First-principles data

B3LYP predicts that ordered Cd0.2Mg0.8O (space group I-4m2) (+1.6% biaxial strain in the (001) plane, other dimensions held) has a calculated band gap of 3.67 eV.
MACE-MPA-0+D3(BJ) (machine-learned potential) predicts that HfSi3O8 (space group P3m1) has a formation energy of -3.00 eV per atom.
PBE+D3(BJ) predicts that W2Mo2S5Se3 (space group P3m1) has a volume of 18.2 Å³ per atom.
optB88-vdW predicts that B20 NiSi (space group P213) (+1.2% uniaxial strain along [001]) has a density of states within about 0.2 eV of the Fermi level of 0.327 states/eV per atom.
LDA predicts that a freestanding sheet of boron antimonide (+1% biaxial strain in its plane) has an ionization potential of 4.75 eV.
GLLB-SC gives B3P2N (space group Cmc2_1) a calculated band gap of 1.24 eV.
PBEsol gives PdNiGeSi (space group Pm) (+1.6% uniaxial strain along [100]) (remark: doubtful: the k-mesh, or the interpolation on it, may be too coarse) an energy relative to the unstrained cell of 0.972 meV/atom and a uniaxial stress, positive in tension of 0.397 GPa.
PET-OMAD-S (machine-learned potential) gives Ga2B2N3As (space group Pmm2) (remark: doubtful: it includes the strain energy of another functional's geometry) a formation energy of 0.01 eV per atom.
PBE gives TiWN2 (space group P-6m2) (at 2 GPa) a density of states within about 0.2 eV of the Fermi level of 0.459 states/eV per atom and a mean Fermi velocity of 2.478 10⁵ m/s.
SCAN gives Ni (space group Fm-3m) (+1.6% uniaxial strain along [001]) a density of states within about 0.2 eV of the Fermi level of 1.186 states/eV per atom, a mean Fermi velocity of 3.620 10⁵ m/s, a spin polarisation near the Fermi level of -76.24 %, a largest spin moment on one atom of 0.765 μB, an energy relative to the unstrained cell of 1.003 meV/atom and a uniaxial stress, positive in tension of 2.835 GPa. In experiments on unstrained Ni (Fm-3m), the ordered moment is 0.6 μB (for Ni, reduced to saturation at 0 K).
PET-MAD-S 1.6 (machine-learned potential) gives TaMo5 (space group P2/m) a formation energy of -0.06 eV per atom.
PBEsol gives GaAl3P2As2 (space group P3m1) (remark: without LO-TO splitting) a highest zone-center phonon frequency of 430 cm⁻¹.